DFT results

Calculations on rhombohedral CaFeSb$_{2}$O$_{6}$ (R3, No. 146) with PBEsol yield a mean atomic volume of 13.2 A^3/atom.
Calculations on V3B2 (P4/mbm) (-0.8% biaxial strain in the (001) plane) with vdW-DF3-opt2 yield a mean atomic volume of 9.6 A^3/atom. When unstrained V3B2 (P4/mbm) is measured, the volume is 10.02 Å³/atom (diffraction).
Calculations on tetragonal NaF$_{5}$ (I4$_{1}$/amd, No. 141) (at 5 gigapascals) with r²SCAN yield a mean atomic volume of 11.5 A^3/atom.
With r²SCAN, we obtain for SrOsF6 (R-3) a mean atomic volume of 13.0 A^3/atom.
With MACE-MPA-0 (machine-learned potential), we obtain for rhombohedral Mg$_{2}$HfGeO$_{6}$ (R3, No. 146) (ordered, space group R3, 100% unlike pairs) a mean atomic volume of 10.8 A^3/atom.
With r2SCAN+SOC, we obtain for monoclinic Ca$_{2}$ZnSn$_{2}$ (C2/m, No. 12) a mean atomic volume of 26.4 A^3/atom.
With PBEsol, we obtain for tetragonal CdZnSeTe (P4/nmm, No. 129) a mean atomic volume of 22.6 A^3/atom.
Calculations on tetragonal VNb$_{7}$ (P4/mmm, No. 123) with PET-OMat-S (machine-learned potential) yield a mean atomic volume of 17.7 A^3/atom.
With r²SCAN, we obtain for triclinic Sc$_{2}$Re$_{2}$BC$_{2}$ (P1, No. 1) a mean atomic volume of 13.1 A^3/atom.
With PET-MAD-S 1.6 (machine-learned potential), we obtain for rhombohedral PtAg$_{6}$ (R$\bar{3}$m, No. 166) (at 10 gigapascals) a mean atomic volume of 15.8 A^3/atom.
Calculations on dreyerite (BiVO$_{4}$) (+0.8% equibiaxial strain in (100)) with MACE-MPA-0 (machine-learned potential) yield a mean atomic volume of 15.0 A^3/atom. As measured, unstrained BiVO4 (I41/amd) has a volume of 14.63 Å³/atom (diffraction).
Calculations on tetragonal In$_{3}$GaSb$_{4}$ (P$\bar{4}$m2, No. 115) with PBEsol yield a mean atomic volume of 33.1 A^3/atom.
With MACE-MPA-0 (machine-learned potential), we obtain for hexagonal U$_{3}$Fe$_{2}$NiAl$_{3}$ (P$\bar{6}$2m, No. 189) a mean atomic volume of 16.5 A^3/atom.
Calculations on rhombohedral Sc$_{3}$In$_{3}$SnSe$_{8}$ (R$\bar{3}$m, No. 166) with PBEsol yield a mean atomic volume of 25.5 A^3/atom.
With SCAN+rVV10, we obtain for orthorhombic Li$_{2}$MgF$_{4}$ (Cmmm, No. 65) a mean atomic volume of 9.7 A^3/atom.
With r²SCAN, we obtain for monoclinic Pt$_{3}$Ni$_{4}$Sn (C2/m, No. 12) a mean atomic volume of 13.4 A^3/atom.
With r2SCAN+D3(BJ), we obtain for monoclinic PtTa$_{2}$S$_{4}$Se$_{2}$ (C2/m, No. 12) (at 3 gigapascals) a mean atomic volume of 19.0 A^3/atom.
Calculations on tetragonal TiMo$_{2}$Al$_{2}$ (P4/mbm, No. 127) with HSEsol yield a mean atomic volume of 15.0 A^3/atom.
With r2SCAN+D3(BJ), we obtain for rhombohedral Y$_{6}$MoO$_{12}$ (R$\bar{3}$, No. 148) a mean atomic volume of 13.4 A^3/atom.
Calculations on Hf5AlRh4 (P4/mmm) (at 4.5 GPa) with PBEsol yield a mean atomic volume of 16.7 A^3/atom.
Calculations on Sr2CrO3H (Immm) with HSE06 (remark: not the ground state) yield a mean atomic volume of 12.7 A^3/atom.
With r²SCAN, we obtain for FePd2PtNi4 (Pmmm) a mean atomic volume of 12.6 A^3/atom.
Calculations on Fe6In2SnSb (P-6m2) (no spin) with r²SCAN yield a mean atomic volume of 15.2 A^3/atom.
With rSCAN, we obtain for hexagonal LaAuAl (P$\bar{6}$m2, No. 187) a mean atomic volume of 24.2 A^3/atom.